Simulation summary

Within r2SCAN, hexagonal ordered Si0.5Sn0.5 (No. 187) is found to have a V/N of 27.1 Å3/atom. Within LDA, Ga (Cmce) is found to have a V/N of 18.5 Å3/atom. When it is measured, the volume is 19.59 Å³/atom (diffraction).